Computed values

Formula; Space group; System; measured; Method; Remark; Result
cubic TiSb (titanium antimonide); F-43m; -; -; r²SCAN; -; "mass per unit volume 4.632 g/cm3; average nearest-neighbor distance 2.703 Å; lattice parameter a 6.242 Å; min. NN distance for Ti 2.703 Å"
tetragonal AlInMnNi intermetallic; P4/mmm; ε_biax = +2% in the (001) plane; -; GGA-PBE; -; strain along the (001) plane normal -2.399 %
tetragonal NiCo2TiAl2 intermetallic; P-4m2; -; -; GGA-PBEsol; -; "mass per unit volume 5.375 g/cm3; average nearest-neighbor distance 2.332 Å; lattice parameter a 3.780 Å; length of lattice vector c 12.04 Å; ⟨d⟩ from the Ti site to its 10 NNs 2.587 Å"
C14 Laves phase TiFe2; P63/mmc; -; ordered moment = 1.4 μB (for Fe, the largest, on the 6h site, at 4 K); GGA-PBEsol; doubtful; "density of states within about 0.4 eV of the Fermi energy 1.119 states/eV per atom; spin polarization around the Fermi energy -6.53 %; largest local magnetic moment (spin contribution) 1.723 μ_B"
Hf1 Pb1 Se2 Te2; -; 2D form; -; rSCAN; doubtful; E_vac − E_F 5.09 eV
trigonal C5 Pb1 Si5 Sn1; P3m1; lattice fixed to that of GeSi5C5Sn; -; GGA-PBEsol; -; density of states within about 0.4 eV of the Fermi energy 0.205 states/eV per atom
TiMoCu2; P4mm; -; -; EAM (force field); doubtful: it relaxed to a cell whose proportions differ from the given one's by over 8%; volume per atom 14.6 Å³/atom
Co3Al; P-3m1; -; -; r²SCAN; -; "density of states within about 0.4 eV of the Fermi energy 0.758 states/eV per atom; largest local magnetic moment (spin contribution) 2.047 μ_B"
cubic RbCdF3; Pm-3m; -; -; GGA-PBEsol; -; static dielectric constant ε_0 17.9
Sr2ZrHfO6; I4/m; -; -; SevenNet-l3i5 (machine-learned potential); without LO-TO splitting; highest phonon wavenumber at q = 0 (without LO–TO splitting) 794 1/cm
B2 LiMg; Pm-3m; -; -; GGA-PBEsol; -; "density of states within about 0.2 eV of the Fermi energy 0.412 states/eV per atom; ⟨v_F⟩ 9.208 10⁵ m/s; Hill shear modulus 17.21 GPa; Hill Young's modulus E_H 42.51 GPa; elastic stiffness c11 36.80 GPa; elastic stiffness c12 21.67 GPa"
BiI; Pm-3m; -; -; LDA; -; "⟨v_F⟩ 8.464 10⁵ m/s; energy per atom referenced to the C2/m structure 443.4 meV/atom"
monoclinic NaCrO2 (sodium chromium oxide); C2/m; strained +1.12% in shear between [010] and [001]; -; r²SCAN; -; net magnetic moment μ 0.00 μ_B/atom
tetragonal PbWSe4 (lead tungsten selenide); I41/a; -; -; GGA-PBEsol; doubtful: the gap is so narrow that the bands may be inverted; harmonic mean of the directional hole effective masses 0.566 m_e
trigonal HfZrNbN3 (hafnium zirconium niobium nitride); P3m1; uniaxial [0001] strain of +4.5%, laterally clamped; -; GGA-PBEsol; -; "average nearest-neighbor distance 2.251 Å; shortest center-to-vertex distance in the N coordination polyhedron 2.241 Å; maximum distance from N to its first-shell neighbors 2.327 Å"
In2GaN3; Imm2; -; -; revPBE; doubtful: it includes the strain energy of another functional's geometry; formation energy per atom 0.09 eV/atom